Computed values

Within HSE06@PBE, the Cs₂HfCl₆(111) surface (Fm3̄m) (17.9-Å-thick slab) is found to have a calculated minimum direct band gap of 5.822 eV. Experiment gives bulk Cs2HfCl6 (Fm-3m) an optical gap of 5.6 eV (powder, photoluminescence excitation maximum of the intrinsic 375 nm emission).
Within r²SCAN, Ti₂NbN₃ (I4/mmm) is found to have an electronic DOS in a window of about ±0.4 eV centered on the Fermi energy of 0.427 states/eV per atom.
Within PET-MAD-S 1.6 (machine-learned potential), a neutral Ge vacancy (site 7 of 9) in Ge9Si (Cm) (30-atom cell, Si-rich) is found to have a defect formation enthalpy ΔH_f of 2.7 eV.
Within r²SCAN, the (100) surface of TaAsP (C2/m) (15.9 Å film) (remark: doubtful: it includes the strain energy of another functional's geometry) is found to have a surface energy σ of 1.7 J m⁻².
the rock-salt ZrC(110) surface (Fm3̄m) (11.6-Å-thick slab) was studied in GGA-PBE, where its electronic DOS in a window of about ±0.2 eV centered on the Fermi energy equals 0.351 states/eV per atom.
Within GGA-PBE, alpha-MnSO₄ is found to have a ΔH_f of -1.4 eV atom⁻¹. Measurements on it find a formation enthalpy of -1064 kJ/mol (298 K).
Within GGA-PBEsol, MnFe₂Pd₄Ni₅ (Pmm2) is found to have a lattice parameter along the a axis of 3.633 Å, a length of lattice vector b of 3.671 Å and a c-axis lattice parameter of 11.05 Å.
Within LDA, Sn5S9Se (Cm) is found to have a calculated minimum direct band gap of 1.026 eV.
Within B3LYP, the NaBaP(101̄0) surface (P6̄2m) (20.4-Å-thick slab) is found to have a valence band maximum below the vacuum level of 2.7 eV.
Within optB88-vdW, AlInSc₃N₅ (Imm2) (remark: doubtful) is found to have an effective mass of electrons of 0.41 m_0.
A 2D sheet of Sb₂S₃ (biaxial strain ε_∥ = -0.5%) was studied in GGA-PBEsol, where its E_vac − E_CBM equals 5.1 eV.
A 2D sheet of α-MoTe₂ (2 monolayers) was studied in HSE06@PBE, where its E_vac − E_CBM equals 3.5 eV. Measurements on MoTe2 (P63/mmc) find an electron affinity of 4.14 eV (film, 5.6 nm, UPS valence edge combined with the Tauc gap).
Neutral antisite Si on the Ge sublattice (Si_Ge) (site 2 of 2) in SnGeSiN₄ (Pm) (28-atom cell, μ_i = μ_i(pure element)) was studied in PET-MAD-S 1.6 (machine-learned potential), where its defect formation enthalpy ΔH_f equals -2.5 eV.
Within GGA-PBE, Na4SiGeO6 (Cm) is found to have a lattice parameter along the a axis of 6.234 Å, a length of lattice vector b of 10.79 Å, a c-axis lattice parameter of 4.945 Å, a density ρ of 2.881 g/cc, an average distance from each atom to its closest neighbor of 1.896 Å and a β angle of the conventional unit cell of 90.12 degrees.
TiGe₂O₆ (C2) was studied in rigid-ion Morse (force field), where its atomic volume equals 18 Å³/atom.
The (100) surface of CuNbO3 (C2/m) (5.1 Å film) was studied in HSE06, where its E_vac − E_CBM equals 3.8 eV.